DFT results

With GGA-PBEsol, we obtain for Ag2InGaS4 [I-4] a volume of 22.4 Å³/atom.
With GGA-PBE, we obtain for t-O$_{2}$Zr (+2% isotropic strain within the (001) plane) a volume of 11.9 Å³/atom. Experiment gives unstrained O2Zr (P42/nmc) a volume of 11.16 Å³/atom (diffraction).
Calculations on SrSi2 [P4132] (-1.5% biaxial strain in the (111) plane) with r²SCAN yield a volume of 22.8 Å³/atom. Experiment gives unstrained SrSi2 (P4132) a volume of 23.26 Å³/atom (diffraction).
Calculations on Ca$_{2}$O$_{4}$Si [P2$_{1}$/c] with rigid-ion Morse (force field) yield a volume of 13.8 Å³/atom. As measured, it has a volume of 12.38 Å³/atom (diffraction).
With GGA-PBEsol, we obtain for ScCu2InO4 [P2/m] a volume of 13.2 Å³/atom.
With MACE-MPA-0 (machine-learned potential), we obtain for CdSnO3 [R32] (+1% biaxial strain in the (11-20) plane) a volume of 13.5 Å³/atom.
With r²SCAN+D3(BJ), we obtain for Ga$_{3}$InSSe$_{3}$ [P3m1] (at 6 GPa) a volume of 21.9 Å³/atom.
Calculations on ZnSnO3 [C2/m] with MACE-MPA-0 (machine-learned potential) yield a volume of 13.2 Å³/atom.
With PET-OMat-S (machine-learned potential), we obtain for KLaO$_{6}$Ti$_{2}$ [I-42m] (-1.5% isotropic strain within the (001) plane) a volume of 11.9 Å³/atom.
Calculations on H4NF [P63mc] with GGA-PBE yield a volume of 10.3 Å³/atom. When H4NF (P63mc) is measured, the volume is 10.17 Å³/atom (diffraction).
Calculations on InN$_{2}$Sc [I4$_{1}$/amd] (at 15 GPa) with SevenNet-0+D3(BJ) (machine-learned potential) yield a volume of 11.1 Å³/atom.
With SevenNet-0 (machine-learned potential), we obtain for TiTaNbCo9 [Amm2] a volume of 11.9 Å³/atom.
Calculations on SiO2 [P6322] (at 8 GPa) with MACE-MPA-0 (machine-learned potential) yield a volume of 13.9 Å³/atom. When SiO2 (P3221) at ambient pressure is measured, the volume is 12.57 Å³/atom (diffraction).
Calculations on B2 AlIr [Pm-3m] (at 2 GPa) with GGA-PBE yield a volume of 13.6 Å³/atom.
Calculations on Fe2CoNi2 [I4mm] with EAM (force field) yield a volume of 11.2 Å³/atom.
With PBE+U, we obtain for Gd5Fe4Ni2In11 [Cmmm] a volume of 21.5 Å³/atom.